Computed values

| formula | symmetry | case | method | remark | result | measured |
|---|---|---|---|---|---|---|
| Ti2P4TeSe11 | P1 | - | r2SCANh | - | theoretical minimum direct band gap 1.84 eV; theoretical band gap including spin-orbit coupling 1.77 eV; density 3.68 g/cc; signed distance to the hull of all other phases (positive above) 19 meV atom⁻¹ | - |
| trigonal ordered Ba0.5Sr0.5Ge2 | #164 | (01-13) facet | r2SCAN meta-GGA | - | vacuum work function 2.88 eV | - |
| CoSn2O2F3 | P21/c | - | r2SCAN+U+rVV10 | - | average volume per atom 14.5 Å^3/atom | - |
| orthorhombic AgScMoO5 | #29 | - | r2SCAN meta-GGA | - | enthalpy of formation -2.29 eV atom⁻¹ | - |
| NaNi4O8 | Cmcm | - | r2SCAN meta-GGA | - | shear modulus μ 36 GPa; E 91 GPa | - |
| monoclinic TiTaCr | #5 | - | r2SCAN meta-GGA | - | magnetic moment per atom 0.00 Bohr magnetons per atom | - |
| monoclinic SrCaMnTiO6 | #7 | - | r2SCAN meta-GGA | - | magnetic moment per atom 0.00 Bohr magnetons per atom | - |
| CrSnF7 | P21/c | - | r2SCAN+U+rVV10 | the magnetic order is undecided | magnetic moment per atom 0.33 Bohr magnetons per atom | - |
| tetragonal V2Se | #129 | (001) facet | r2SCAN+rVV10 | - | vacuum work function 4.22 eV | - |
| orthorhombic HfCuSi | #62 | (210) facet | r2SCAN meta-GGA | - | specific surface energy 1.83 J/m2 | - |
| triclinic MgZn2Be2Te5 | #1 | - | r2SCAN+rVV10 | - | average volume per atom 26.6 Å^3/atom | - |
| rhombohedral Ti2W10Re3Mn | #166 | (01-12) facet | r2SCAN meta-GGA | - | specific surface energy 3.27 J/m2 | - |
| SnSbTe | P-3m1 | - | r2SCAN+rVV10 | - | bulk modulus 28 GPa | - |
| orthorhombic BiRu2O7 | #24 | (110) facet | r2SCAN meta-GGA | - | vacuum work function 6.32 eV | - |
| monoclinic CuFeO(OH)2F | #11 | - | r2SCAN+U+rVV10 | - | maximum magnetic moment on an individual atom 3.75 μB; saturation magnetisation μ_0M_s 0.00 T; magnetic energy difference ΔE = E_other − EFM (lowest-energy other order) -74 meV per magnetic atom | - |
| LaGa3O6 | P21/c | - | r2SCAN meta-GGA | - | average volume per atom 12.3 Å^3/atom | - |
| orthorhombic Mn2AlGe2 | #65 | - | r2SCAN meta-GGA | - | enthalpy of formation -0.12 eV atom⁻¹ | - |
| tetragonal Fe2Ga4Al | #127 | - | r2SCAN meta-GGA | - | bulk modulus 100 GPa | - |
| cubic PdCu2Bi | #225 | - | r2SCAN+rVV10 | - | magnetic moment per atom 0.00 Bohr magnetons per atom | - |
| cubic Ti2NbTc | #225 | (331) facet | r2SCAN meta-GGA | - | specific surface energy 2.21 J/m2 | - |
| cubic NdNiSb | #216 | - | r2SCAN meta-GGA | - | average volume per atom 22.8 Å^3/atom | - |
| AlB2-type MnB2 | - | - | r2SCAN meta-GGA | - | bulk modulus 196 GPa | bulk modulus = 169.9 GPa (powder, X-ray diffraction in a diamond anvil cell) |
| Ca2NiCoN2 | Pmmm | - | r2SCAN meta-GGA | - | enthalpy of formation -0.74 eV atom⁻¹ | - |
| beta-NaFeO2-type LiGaSe2 | - | - | HSE06 hybrid DFT | - | enthalpy of formation -1.04 eV atom⁻¹ | - |